PdRb2Sb2 [#63]
functional: r2SCAN+rVV10
calculated least direct gap: 1.09 eV

CeGeO8Zr2 [#121]
functional: r2SCAN
net magnetic moment: 0.00 μB per atom

FeNi3BeSi3 [R3]
functional: PBE
formation energy: -0.54 eV per atom

Hf5Lu [#189]
functional: r2SCAN
density: 12.79 g/cm³
energy above competing phases: 18 meV/atom
cohesive energy: 6.01 eV/atom
states at Fermi level: 0.62 per eV per atom

Ge3Ta5 [#140]
functional: r2SCAN
density: 14.12 g/cm³
cohesive energy: 6.85 eV/atom
states at Fermi level: 0.38 per eV per atom

lithiophilite (LiMnO4P)
functional: r2SCAN
density: 3.48 g/cm³
cohesive energy: 5.23 eV/atom
observed: density 3.5 g/cm³ (lithiophilite)

PbFCl-type BrCaF [#129]
functional: r2SCAN+rVV10
calculated least direct gap: 5.75 eV

F4ORuSr [#15]
functional: r2SCAN
volume: 15.7 Å³ per atom

AsNiV [#189]
functional: r2SCAN
density: 7.71 g/cm³
cohesive energy: 4.56 eV/atom
states at Fermi level: 0.807 per eV per atom

BCU2 [#63]
functional: PBE
volume: 14.4 Å³ per atom

Ag5Au3Hg4P8 [#25]
functional: r2SCAN+rVV10
shear modulus: 20 GPa
Young's modulus: 54 GPa

La2Hg3Cd [P6/mmm]
functional: r2SCAN
bulk modulus: 55 GPa

InLaPd [#189]
functional: r2SCAN
density: 8.23 g/cm³
energy above competing phases: -46 meV/atom
cohesive energy: 4.36 eV/atom
states at Fermi level: 0.91 per eV per atom

LuN [Fm-3m]
functional: r2SCAN
density: 11.81 g/cm³
energy above competing phases: -730 meV/atom
cohesive energy: 6.63 eV/atom
observed: density 11.6 g/cm³

Co2H6LiTa [#47], no spin
functional: r2SCAN
calculated band gap: 0.00 eV

Na2CdCl4 [Pbam]
functional: r2SCAN+rVV10
calculated least direct gap: 4.39 eV

BCl3 [P63/m]
functional: r2SCAN+D4
volume: 25.8 Å³ per atom
observed: volume 26.21 Å³/atom (diffraction)

FeOF [Pca21]
functional: r2SCAN+rVV10
formation energy: -2.15 eV per atom

CsAuHg [F-43m]
functional: PBE
formation energy: -0.09 eV per atom

TeClF5 [P21]
functional: r2SCAN+D4
lattice energy: 42.9 kJ/mol

Ga5Mn2 [#127]
functional: PBE
largest atomic moment: 2.31 μB
magnetisation: 0.49 T
size of the spin polarisation at Fermi level: 18 %
lead of parallel spins over the best other order: 9 meV per magnetic atom
observed: ordered moment 1.777 μB (for Mn, neutron diffraction), saturation moment per atom 0.3871 μB (magnetisation measurement)

Ruddlesden–Popper Li2O7SrTa2 [#139]
functional: r2SCAN+rVV10
volume: 11.7 Å³ per atom
observed: volume 11.83 Å³/atom (diffraction)

Zn2GeSe4 [Fd-3m]
functional: r2SCAN
net magnetic moment: 0.00 μB per atom

O2Si [#43]
functional: r2SCAN0
net magnetic moment: 0.00 μB per atom